Simulation summary

trigonal HfTa5C6 (P-3m1) was studied in PET-OMAD-S (machine-learned potential), where its elastic modulus C44 equals 214.3 GPa, its polycrystalline Poisson's ratio ν (Hill average) equals 0.265, its longitudinal sound velocity vl (polycrystalline) equals 5.973 km s⁻¹, its transverse acoustic velocity vT in polycrystalline form equals 3.375 km s⁻¹ and its θD from the mean sound velocity equals 500.7 K.
Within HSE06@PBE, Mg2CdZnO4 (P4mm) is found to have a computed direct gap Eg,dir of 3.193 eV.
Within PBEsol, monoclinic Mg3Cd4SeTe6 (Cm) is found to have an average electron effective mass of 0.12 m₀.
In experiments on Mg3Sb2 (P-3m1), the band gap is 0.82 eV (α, 298 K). Mg3Sb2 (P-3m1) was studied in LDA (remark: doubtful: the k-points may have missed a band edge, or a crossing of bands), where its computed Eg equals 0.2 eV.
orthorhombic CaI2 (Pnnm) was studied in r2SCAN, where its static dielectric constant κ equals 7.
orthorhombic CaYAl8 (Cmmm) was studied in PBEsol, where its near-Fermi-level density of states (DOS, window half-width ≈ 0.2 eV) equals 0.532 states/eV per atom.
Experiment gives unstrained GaP (F-43m) a volume of 20.24 Å³/atom (diffraction). zinc blende GaP (F-43m) (-2% [110] uniaxial strain) was studied in r2SCAN, where its volume equals 20 Å³/atom.
Within r2SCAN, rhombohedral ordered Ga0.5Al0.5P (R3m) (pressure: 6 GPa) is found to have a volume of 19 Å³/atom.
Within PBE+D3, rhombohedral ordered Ga0.5Al0.5P0.5Sb0.5 (R3m) (cell parameters taken from GaAlAsSb) is found to have a computed Eg of 0.0 eV.
Within PBEsol, a 2D sheet of CoTiO2Br2 is found to have a cell length a of 3.402 angstrom, a b lattice parameter of 3.766 angstrom, a mean NN distance of 2.129 angstrom, an out-of-plane distance between the outermost atoms of 5.402 angstrom, a shortest center-to-vertex distance in the Br coordination polyhedron of 2.376 angstrom and a first-shell Br bond distance (max.) of 2.598 angstrom.
Within PBE0@PBE, tetragonal ordered CdSe0.5S0.5 (P-4m2) is found to have a computed direct gap Eg,dir of 2.356 eV.
orthorhombic Si5C3Ge2 (Imm2) (pressure: 3 GPa) was studied in LDA, where its near-Fermi-level density of states (DOS, window half-width ≈ 0.2 eV) equals 0.186 states/eV per atom.
Within PBEsol, rhombohedral ordered Mg0.5Zn0.5O (R-3m) (+3% [11-20] uniaxial strain) is found to have a lowest ω_opt(Γ) (< 0 if imaginary) of 101.5 1/cm, a mean clamped-ion dielectric constant of 4.148 and a static refractive index n(0) averaged over directions of 2.037.
Within r2SCAN, tetragonal ordered Ge2.5Si0.5N4 (I-4) (sheared by +2.25% between the [100] and [001] axes) is found to have a computed Eg of 2.7 eV.
Within rev-vdW-DF2, tetragonal ZnGeO2 (P4/nmm) is found to have a ρ_calc of 5.184 g/cm³, a mean NN distance of 2.025 angstrom, a cell length a of 3.798 angstrom, a cell length c of 7.552 angstrom and an average distance from the Zn site to its 4 nearest neighbors of 1.987 angstrom.
orthorhombic IrNiGe2 (Pmn2_1) ((001)-plane biaxial strain: +1%) was studied in PBEsol, where its volume equals 15 Å³/atom.